Simulation summary

At the optB88-vdW level, Ba$_2$Cl$_2$Cu$_3$O$_4$ [I4/mmm] shows a ΔH$_f$ of -1.76 eV per atom.
According to rVV10, wadeite-type potassium tetrasilicate has a ΔH$_f$ of -2.73 eV per atom. In the lab, K2Si4O9 (triclinic, P-1) shows a formation enthalpy of -4315.8 kJ/mol, or -2.982 eV/atom (298 K).
According to AM05, GaMnNi$_2$ [Fm$\bar{3}$m] has a ΔH$_f$ of -0.28 eV per atom. Experiment gives GaMnNi2 (Fm-3m) a formation enthalpy of -119.2 kJ/mol (298 K, direct reaction calorimetry).
According to r2SCAN0, Na2ZnGe2Se6 [I4/mcm] has a ΔH$_f$ of -0.80 eV per atom.
At the r2SCAN0 level, KP$_3$Si$_2$ [C2/c] shows a ΔH$_f$ of -0.46 eV per atom.
According to r2SCAN+rVV10, jeppeite (K2Ti6O13) [C2/m] has a ΔH$_f$ of -3.25 eV per atom.
At the optB86b-vdW level, A15 GeV$_3$ [Pm$\bar{3}$n] shows a ΔH$_f$ of -0.35 eV per atom. As measured, it has a formation enthalpy of -141.2 kJ/mol, or -0.3659 eV/atom (cubic, 298 K).
At the SCAN level, B19 PtTi [Pmma] shows a ΔH$_f$ of -1.20 eV per atom.
According to revPBE, cubic Laves phase Al$_2$Gd has a ΔH$_f$ of -0.52 eV per atom.
At the DFT (LDA) level, Heusler Ru$_2$SnTi [Fm$\bar{3}$m] shows a ΔH$_f$ of -0.58 eV per atom.
At the revTPSS level, schreibersite (triiron phosphide) shows a ΔH$_f$ of -0.38 eV per atom. In the lab, it shows a formation enthalpy of -164 kJ/mol (298 K).
According to hybrid DFT (HSE06), FeSi-type rhenium monosilicide has a ΔH$_f$ of -0.36 eV per atom. In experiments on it, the formation enthalpy is -10.2 kcal/mol (cubic).
According to rVV10, Heusler MnNi$_2$Sn [Fm$\bar{3}$m] has a ΔH$_f$ of -0.10 eV per atom. Experimentally, it has a formation enthalpy of -118.8 kJ/mol, or -0.3078 eV/atom (298 K, direct reaction calorimetry).
According to OFR2, dicobalt silicide (Co$_2$Si) [Pnma] has a ΔH$_f$ of -0.42 eV per atom. As measured, it has a formation enthalpy of -27.6 kcal/mol (298 K, listed as formation energy).
According to DFT (LDA), rock-salt rubidium fluoride [Fm$\bar{3}$m] has a ΔH$_f$ of -2.85 eV per atom. When it is measured, the formation enthalpy is -549.3 kJ/mol (298 K).
At the revPBE+D3 level, witherite (barium carbonate) [Pnma] shows a ΔH$_f$ of -2.28 eV per atom. When it is measured, the formation enthalpy is -1216.3 kJ/mol (witherite, 298 K).
At the DFT-PBE level, CdCsGdSe$_3$ [Cmcm] shows a ΔH$_f$ of -1.39 eV per atom.
According to r2SCAN0, Ga$_3$Ge$_2$Nd$_3$O$_{10}$S$_3$ [P$\bar{6}$2c] has a ΔH$_f$ of -2.43 eV per atom.
According to BLYP, 211 MAX phase AlCTa$_2$ has a ΔH$_f$ of -0.48 eV per atom.
According to DFT-PBEsol, Ba$_3$O$_9$Sb$_2$Zn [P6$_3$/mmc] has a ΔH$_f$ of -2.16 eV per atom.
At the r2SCANh level, zinc-blende BeS [F-43m] shows a ΔH$_f$ of -1.25 eV per atom. As measured, BeS (F-43m) has a formation enthalpy of -230 kJ/mol, or -1.2 eV/atom.
At the MACE-MPA-0 (a learned potential that was trained on PBE), at its own relaxed structure and not DFT's level, Rh$_2$SnTi [I4/mmm] shows a ΔH$_f$ of -0.75 eV per atom.
At the revTPSS level, perovskite KCuF3 [I4/mcm] shows a ΔH$_f$ of -2.04 eV per atom.
According to RPBE, θ-copper dialuminide [I4/mcm] has a ΔH$_f$ of -0.15 eV per atom. Experimentally, it has a formation enthalpy of -40.2 kJ/mol (θ).
According to rVV10, defect chalcopyrite cadmium thiogallate has a ΔH$_f$ of -0.72 eV per atom.
According to HSE06+D3, BaF$_4$Fe [Cmc2$_1$] has a ΔH$_f$ of -3.35 eV per atom.
According to RPBE, C15 TaV$_2$ [Fd$\bar{3}$m] has a ΔH$_f$ of -0.11 eV per atom.
At the RPBE level, MnNb2O6 [Pbcn] shows a ΔH$_f$ of -2.29 eV per atom.
According to r2SCANh, potassium red bronze (KMo$_3$O$_9$) has a ΔH$_f$ of -2.12 eV per atom.
According to BEEF-vdW, C15 Pt$_2$Tm has a ΔH$_f$ of -1.07 eV per atom.
According to hybrid DFT (HSE06), CsGeSe$_4$Sm [P2$_1$2$_1$2$_1$] has a ΔH$_f$ of -1.33 eV per atom.
According to revPBE+D3, Ni2HfGa [Fm-3m] has a ΔH$_f$ of -0.59 eV per atom.